| formula | symmetry | functional | remark | atomic volume [Å3/atom] | measured |
|---|---|---|---|---|---|
| Br1 H1 O1 Rb2 | P21/m | DFT-PBEsol | - | 25.6 | - |
| HfTiMoNi | F-43m | MACE-MPA-0 (machine-learned potential) | - | 15.9 | - |
| Pd1 Pt1 Si1 | Amm2 | PET-OMAD-S (machine-learned potential) | - | 14.1 | - |
| CsRb3Pb4Br12 | Im-3m | DFT-HSE06 | - | 42.0 | - |
| monoclinic wolframite-type CuWO4 | P2/c | DFT-r2SCAN | not the ground state | 10.9 | CuWO4 (P-1): volume = 11.02 Å³/atom (diffraction) |
| BaSrAu2As2 | I-4m2 | DFT-PBEsol | doubtful: it relaxed to a cell whose proportions differ from the given one's by over 8% | 25.7 | - |
| Cu2 Ge1 S2 Te2 Zn1 | Fmm2 | DFT-PBEsol | - | 22.2 | - |
| Cs4Pb2Cl4I3Br | Amm2 | PET-MAD-S 1.6 (machine-learned potential) | - | 43.6 | - |